formula  space group  system  lab value  theory  remark  result
AlTl₃Ca₂  No. 8  -  -  r2SCAN+SOC  -  E_form -0.36 eV per atom
InTlSeCl₆  No. 82  -  -  evGW0@PBEsol  -  theoretical energy gap 3.77 eV
Sn₂RbCsO₃  No. 166  -  -  HSE06 hybrid DFT  -  min. optical phonon freq. at Γ (imag. as negative) 44.61 cm⁻¹
Pt₂Nb  No. 139  -  Pt2Nb (Immm): volume = 15.60 Å³/atom (diffraction)  DFT (PBEsol)  -  V/N 15.9 A^3/atom
YZnSn2  P4/nmm  -1% biaxial strain in the (001) plane  -  r2SCAN meta-GGA  -  V/N 23.0 A^3/atom
Y₃N  No. 167  -  -  r2SCAN meta-GGA  -  V/N 23.7 A^3/atom
ZrO₂  No. 12  -  ZrO2 (P21/c): volume = 11.73 Å³/atom (298 K, diffraction)  PET-OMat-S (machine-learned potential)  -  V/N 15.1 A^3/atom
TaNbCu2Si4  P4mm  -  -  DFT (PBEsol)  -  V/N 13.7 A^3/atom
MgZnSn2P3Sb  P1  -  -  r2SCAN meta-GGA  -  E_form -0.26 eV per atom
GaAlP2  P2/m  -  -  DFT (PBEsol)  without LO-TO splitting  highest-frequency Γ mode without LO–TO splitting 464 cm⁻¹
LiZrIrNi  F-43m  -  -  SevenNet-l3i5 (machine-learned potential)  -  bulk modulus B0 133 GPa
A15 RhNb₃  -  +1% strain along the [110] axis, no transverse cell relaxation  -  PET-OMat-S (machine-learned potential)  -  min. optical phonon freq. at Γ (imag. as negative) 115.3 cm⁻¹
AuCa₂As  No. 225  -  -  optB88-vdW  -  V/N 23.5 A^3/atom
GaAsO₄  No. 20  -  -  PET-OMAD-S (machine-learned potential)  -  Voigt–Reuss–Hill shear modulus 18.04 GPa; polycrystalline Young's modulus (Hill) 40.13 GPa; isotropic Poisson ratio (VRH) 0.112; polycrystalline P-wave velocity 3.281 km s⁻¹; isotropic aggregate VS 2.168 km s⁻¹; θD from elastic constants 286.1 K
Ag₄Mg₂EuSr₅  No. 139  -  -  r2SCAN meta-GGA  -  min. optical phonon freq. at Γ (imag. as negative) 41.32 cm⁻¹
GaIn₄AsSb₄  No. 160  -  -  DFT (PBEsol)  -  N(E) within ~0.2 eV of EF 0.044 states/eV per atom; Voigt–Reuss–Hill shear modulus 22.56 GPa; polycrystalline Young's modulus (Hill) 58.20 GPa; second-order elastic constant C11 79.34 GPa; second-order elastic constant C12 31.04 GPa; second-order elastic constant C13 26.74 GPa